First-principles data

| compound | space group | theory | SOC-corrected r2SCAN band gap [eV] | measured |
|---|---|---|---|---|
| V2Te2O9 | P21/c | r2SCAN + spin-orbit coupling | 2.19 | V2Te2O9 (Fdd2): optical gap = 2.0 eV (roughly, from the cutoff near 620 nm, at an unstated temperature, by optical transmission, on a single crystal) |
| C6H14Cl2N2O2Pt | Pc | r2SCAN + spin-orbit coupling | 2.92 | - |
| lanthanum oxide bromide (LaOBr) | P4/nmm, #129 | r2SCAN + spin-orbit coupling | 4.15 | optical gap = 5.35 eV (powder, diffuse reflectance edge) |
| LaAl$_{2}$B$_{28}$ | P1, #1 | r2SCAN + spin-orbit coupling | 0.10 | - |
| Ca$_{3}$ZnO$_{4}$ | P4/mmm, #123 | r2SCAN + spin-orbit coupling | 3.00 | - |
| CsAu$_{3}$S$_{2}$ | P$\bar{3}$m1, #164 | r2SCAN + spin-orbit coupling | 1.94 | - |
| Ca$_{11}$Si$_{4}$O$_{18}$S | I4/mmm, #139 | r2SCAN + spin-orbit coupling | 4.18 | - |
| BiAlV$_{2}$O$_{8}$ | P$\bar{3}$m1, #164 | r2SCAN + spin-orbit coupling | 2.41 | - |
| C$_{12}$H$_{22}$N$_{4}$O$_{10}$ | P$\bar{1}$, #2 | r2SCAN + spin-orbit coupling | 4.75 | - |
| Ba$_{4}$PbZr$_{3}$O$_{12}$ | Im$\bar{3}$m, #229 | r2SCAN + spin-orbit coupling | 2.84 | - |
| CsLiZn$_{2}$Cl$_{6}$ | C2/c, #15 | r2SCAN + spin-orbit coupling | 4.75 | - |
| K$_{3}$SiTe$_{3}$ | C2/m, #12 | r2SCAN + spin-orbit coupling | 2.14 | - |